DFT results

Calculations on CdMnSeTe (Cm) (-0.5% biaxial strain in the (001) plane) with PBEsol yield a longest Te bond length in the first coordination shell of 2.787 Å and a strain perpendicular to the (001) plane of 0.527 %.
Calculations on wurtzite indium nitride (P63mc) (-0.75% biaxial strain in the (11-20) plane) with GFN1-xTB (tight binding) yield an atomic volume of 17.3 Å³ per atom. In experiments on unstrained InN (P63mc), the volume is 15.39 Å³/atom (diffraction).